Simulation summary

* Sc2O2Se (P-3m1): DFT-HSE06 calculated least direct gap 2.92 eV
* H/OH/SH-terminated Si(111) (θ = 1/3 each, ε = −2%): DFT-PBEsol (remark: counted from the hydrogen-terminated face) added surface stress 0.243 N/m
* BaS3Sb (P21/c, no. 14): r2SCAN+rVV10 volume 29 Å³/atom
* ytterbium dicarbide (I4/mmm, no. 139): r2SCAN+rVV10 formation energy -0.3 eV/atom [measured: formation enthalpy = -17.9 kcal/mol, or -0.259 eV/atom (298.15 K)]
* lithium-doped CdTe with a dopant concentration of 10^18.3 cm⁻³, grown at 1000 °C and anion share 0: r2SCAN log10 of the holes per cm³ 17.74, log10 of the compensating charge per cm³ 17.8, log10 of the solubility per cm³ 21.39, supersaturation -0.665 eV
* I6Mg2Pb (P-31m, no. 162): DD-RSH-CAM with spin-orbit coupling calculated excess of the least direct gap over the band gap by DD-RSH-CAM 0.08 eV
* (001) B2CsPt2 surface (I4/mmm, no. 139), different surface termination: r2SCAN+rVV10 surface energy 0.8 J/m2
* (100) Al2Cu2S3Se surface (Pm, no. 6), against: water: band alignment in DD-RSH-CAM (as a correction to r2SCAN+rVV10) margin for making hydrogen at pH 7 by DD-RSH-CAM 1.10 eV, margin for making oxygen at pH 7 by DD-RSH-CAM 0.61 eV, limiting margin for splitting neutral water by DD-RSH-CAM 0.61 eV
* EuRu2As2 (I4/mmm): DFT-r2SCAN density 8.90 g/cm³, energy above competing phases -103 meV/atom, cohesive energy 4.89 eV/atom, states at Fermi level 0.45 per eV per atom
* CaMg2F6 (P-31m), ion: Mn2+: a hybrid's calculation of manganese's light (HSE06 ΔSCF on r2SCAN+U's structure, scaled to measurement) energy of Mn²⁺'s emission 2.08 eV
* (10-11) CaCsP surface (P63/mmc, no. 194): r2SCAN+rVV10 ionization potential 2.1 eV
* SeTeZr (P3m1, no. 156): optB86b-vdW formation energy -1.1 eV/atom